Within the Bethe-Salpeter equation (on r2SCAN's bands), ilmenite-type MgSnO3 in R-3 is found to have a binding energy of the lowest singlet exciton by the Bethe-Salpeter equation of 0.337 eV, a height of the first bright exciton above the lowest singlet of 0.000 meV and a separation of the lowest singlet from the first that isn't dark of 0.000 meV.
Within the Bethe-Salpeter equation (on r2SCAN's bands), CsRbO in F-43m, no. 216 is found to have a binding energy of the lowest singlet exciton by the Bethe-Salpeter equation of 0.639 eV, a height of the first bright exciton above the lowest singlet of 356 meV and a height of the lowest singlet exciton above the lowest triplet of 3.9 meV.
Al2TaO4(PO4) in P2221, no. 17 was studied in r2SCAN+rVV10, where its energy of formation equals -2.9 eV/atom.
Within the Wannier-Mott model (on r2SCAN's masses and permittivity), RbBaInAs2 in Ima2, no. 46 is found to have a radius of the exciton by the Wannier-Mott model of 26.5 Å and a binding energy of the exciton by the Wannier-Mott model of 0.037 eV.
LiAl3 in P63/mmc, no. 194 was studied in DFT (PBEsol), where its logarithmic mean energy of the phonons that couple equals 24.4 meV, its London penetration depth without defects equals 30 nm, its coherence length without defects equals 751 nm, its spread of the superconducting gap over the Fermi surface equals 23 % and its product of λ and the phonons' mean square energy equals 371 meV².
orthorhombic CuS in Cmcm was studied in r2SCAN+rVV10, where its lowest plasma frequency of any direction equals 1.42 eV, its highest plasma frequency of any direction equals 4.13 eV, its root-mean-square Fermi velocity equals 5.22 10⁵ m/s, its resistivity times mean free path equals 21.7 10⁻¹⁶ Ω m², its resistivity times mean free path, along the best axis equals 15.2 10⁻¹⁶ Ω m² and its resistivity times mean free path, along the worst axis equals 121.6 10⁻¹⁶ Ω m².
Within r2SCAN, of the electrons alone, at long wavelengths, RbVTeO6 in P1, no. 1 is found to have a refractive index of 2.181 and a birefringence of 0.155.
SrCd4O5 in I4/m, no. 87 was studied in Boltzmann equation in r2SCAN, where its share of the lattice thermal conductivity that is tunnelling between modes at 300 K by the Boltzmann equation in r2SCAN equals 10 %, its mean lattice thermal conductivity at 300 K by the Boltzmann equation in r2SCAN equals 4.69 W/(m K), its ratio of the lattice thermal conductivity in r2SCAN at 300 K in the best direction to that in the worst equals 1.2, its lattice thermal conductivity in r2SCAN at 300 K in the worst direction equals 4.21 W/(m K) and its mean width of the phonons, as a share of their frequency, in r2SCAN at 300 K equals 6.2 %.
V2MoRh9 in R3m was studied in DFT (r2SCAN), where its volume equals 14 Å³/atom.
Within DFT (r2SCAN), cubic Ca3AsN is found to have an energy of formation of -1.3 eV/atom.
Pd5InSb in P4/mmm, no. 123 was studied in DFT (PBE), where its density equals 10.27 g/cm³, its energy above competing phases equals -14 meV/atom, its cohesive energy equals 3.84 eV/atom and its states at Fermi level equals 0.18 per eV per atom.
Within r2SCAN+rVV10, SnO2 in C2/m, no. 12 is found to have a static permittivity of 10. Measurements on SnO2 (cassiterite, P42/mnm) find a static permittivity of 14 (natural mineral, dielectric-liquid separation method).
chalcopyrite CuBS2 was studied in Boltzmann equation in r2SCAN, where its share of the lattice thermal conductivity that is tunnelling between modes at 300 K by the Boltzmann equation in r2SCAN equals 2 %, its mean lattice thermal conductivity in r2SCAN at 300 K equals 11.6 W/(m K), its ratio of the best direction's lattice thermal conductivity to the worst's at 300 K by the Boltzmann equation in r2SCAN equals 1.16, its lattice thermal conductivity in its worst direction at 300 K by the Boltzmann equation in r2SCAN equals 11.02 W/(m K) and its mean width of the phonons, as a share of their frequency, at 300 K by the Boltzmann equation in r2SCAN equals 1.6 %.
perovskite TbRhO3 was studied in DFT (r2SCAN) (remark: 4f moments left out), where its net moment equals 0.0 μB/atom.
Within HSE06, on the structure from r2SCAN, M'-YTaO4 is found to have an electronic permittivity in HSE06 of 4.08.
Within r2SCAN+rVV10, AgPO3 in P21/c, no. 14 (without spin polarization) is found to have a shear modulus of 10 GPa and a Young's modulus of 26.9 GPa.
Within DFT (PBE), MgPt4Al4 in R-3m, no. 166 is found to have a density of 10.56 g/cm³, an energy above competing phases of 62 meV/atom, a cohesive energy of 5.07 eV/atom and a states at Fermi level of 0.44 per eV per atom.
CsSrAs in Pnma, no. 62 was studied in r2SCAN+rVV10, where its change of the mean refractive index with pressure equals 11.62 10⁻³ per GPa, its largest stress-optic coefficient equals 18.08 per TPa, its largest acousto-optic figure of merit for longitudinal sound equals 9.60 10⁻¹⁵ s³/kg and its largest Brillouin figure n⁷p²/ρv equals 165.7 10⁻⁹ m² s/kg.
Within DD-r2SCANH with spin-orbit coupling, K2NaGaP2 in Ibam, no. 72 is found to have a calculated band gap of 2.7 eV.
Within hybrid DFT (HSE06), HgW2PS3 in P-6m2, no. 187 is found to have a net moment of 0.0 μB/atom.
otavite (CdCO3) in R-3c was studied in a calculation of effective masses (r2SCAN on HSE06's structure, without spin-orbit coupling), where its mean hole mass equals 1.88 mₑ, its density-of-states mass of the electrons equals 0.68 mₑ, its electron mass in the lightest direction equals 0.46 mₑ, its electron mass in the heaviest direction equals 1.58 mₑ, its electrons' distance to the next band at their edge equals 1.52 eV and its density-of-states mass of the holes equals 5.37 mₑ.
Lu3Y7In6 in P-62m, no. 189 was studied in DFT (r2SCAN), where its energy of formation equals -0.5 eV/atom.
LaRh in P213 was studied in r2SCAN+rVV10, where its density equals 8.30 g/cm³, its energy above competing phases equals 163 meV/atom, its cohesive energy equals 5.64 eV/atom and its states at Fermi level equals 0.15 per eV per atom.
Within DFT (r2SCAN), KAu(IO3)4 in C2, no. 5 is found to have a hydrostatic piezoelectric coefficient of 19.0 pC/N, a least principal strain coefficient in a field along the polar axis of 5.8 pC/N, a largest piezoelectric shear coefficient of 34.7 pC/N and a largest coupling of a shear thickness vibration of 14.1 %.
Within DFT (PBEsol), Ni2Al2Ge in P-3m1, no. 164 is found to have a resistivity at 300 K of a square wire 8 nm wide of 17.4 μΩ cm.
Within DFT (r2SCAN), Ga2S3 in Imm2 is found to have a calculated least direct gap of 2.08 eV. As measured, Ga2S3 (monoclinic, Cc) has a band gap of 3.05 eV (single crystal, 300 K, thermoreflectance).
RhSbAs in P21/c, no. 14 was studied in evGW0, where its calculated band gap equals 0.8 eV. Experiment gives it a band gap of 0.4 eV (ceramic, 300 to 500 K, thermal gap, approximate, resistivity vs temperature).
TlPd2Se3 in R-3m, no. 166 was studied in r2SCAN, of the electrons alone, at long wavelengths, where its birefringence equals 0.505 and its refractive index equals 4.130.
Within hybrid DFT (HSE06), KCuS in Pnma, no. 62 is found to have a calculated band gap of 3.0 eV.
LiN in P6/m was studied in DFT (r2SCAN), where its volume equals 10 Å³/atom.
BiIrTe in Pca21, no. 29 was studied in rev-vdW-DF2, where its volume equals 24 Å³/atom.
β-GaO(OH) was studied in r2SCAN+rVV10, at 0 K, by one route, where its spontaneous polarisation equals 33.1 μC/cm².